| Formula | Space group | Case | Functional | Remark | Result | expt. |
|---|---|---|---|---|---|---|
| WPI | P6̄m2 | under 2 GPa pressure | PBE+D3(BJ) | - | ΔV/V -2.268 % | - |
| lead germanide (PbGe) | P6₃/mmc | - | r2SCAN | - | volume 26.4 Å^3/atom | - |
| Ge | I4/mmm | - | r2SCAN | doubtful | isotropic shear modulus μ (Hill approximation) 42.16 GPa; Young's modulus (Voigt–Reuss–Hill average) 103.9 GPa; C11 114.2 GPa; C12 43.46 GPa; C13 30.68 GPa; C33 145.8 GPa | Ge (Fd-3m): shear modulus = 54.5 GPa (isotropic aggregate from single-crystal elastic data), Young's modulus = 132 GPa |
| 19H-SiC | P3m1 | +1.5% biaxial strain in the (0001) plane | PBE | - | volume 10.8 Å^3/atom | unstrained SiC (P3m1): volume = 10.34 Å³/atom (diffraction) |
| MoS₂ (molybdenum disulfide) | - | sheet, uniaxially strained in-plane by -1.6%, normal to a shortest lattice vector | PBE | - | E_vac − E_CBM 4.20 eV | - |
| Ge₂ScSb₃Se₈ | C222 | - | SCAN | doubtful: it includes the strain energy of another functional's geometry | E_form -0.41 eV/atom | - |
| ordered Ga₀.₅Al₀.₅N | P3m1 | P3m1 ordering, 25% unlike pairs | PET-OMAD-S (machine-learned potential) | - | volume 10.9 Å^3/atom | - |
| rubidium nitride (RbN₂) | I4/mmm | - | r2SCAN | without LO-TO splitting | ω_max(Γ) 2003 cm^-1 | - |
| Ti₃C₂Si | P6₃/mmc | biaxial ε∥ = +0.8%, (0001) plane | LDA | - | calculated Eg 0.00 eV | unstrained Ti3C2Si (P63/mmc): band gap = 0 eV (a metal, no gap) |
| ordered Ge₀.₂₅Si₀.₇₅ | P4̄m2 | - | r2SCAN | - | isotropic shear modulus μ (Hill approximation) 66.18 GPa; Young's modulus (Voigt–Reuss–Hill average) 159.8 GPa; C11 187.4 GPa; C12 28.61 GPa; C13 56.91 GPa | - |
| CuAlSi2O6 | C2/c | - | PBEsol | - | lattice parameter a 10.66 Å; cell parameter along the b axis 11.10 Å; cell parameter along the c axis 5.316 Å; density 2.928 g/cc; nearest-neighbor distance averaged over all atoms 1.655 Å; cell angle beta (conventional cell) 119.0 ° | - |
| InP (indium phosphide) | Pa3̄ | - | PBEsol | - | density 5.255 g/cc; nearest-neighbor distance averaged over all atoms 2.527 Å; lattice parameter a 7.170 Å; mean P-site bond distance (CN = 4) 2.568 Å | InP (F-43m): density = 4.787 g/cm³ (300 K) |
| RuPtNi2Si4 | Pm | -1.5% uniaxial strain along [100] | PBE | - | distance from platinum to the furthest atom in its first coordination sphere 2.871 Å; mean transverse strain ε_trans 0.775 % | - |
| CuSiN2 | Pna21 | at 2.5 GPa | PBE | - | net spin moment 0.20 μ_B/atom | - |
| Zr₂GeSiO₈ | I4̄ | (110)-plane biaxial strain: +3%, cell clamped out of plane | PET-OMat-S (machine-learned potential) | - | strain energy 25.13 meV atom⁻¹; avg. in-plane stress (+ = tension) 11.83 GPa | - |
| Ag-Cu-Sn compound Ag₂CuSn | P3m1 | - | PET-MAD-S 1.6 (machine-learned potential) | without LO-TO splitting | ω_max(Γ) 192 cm^-1 | - |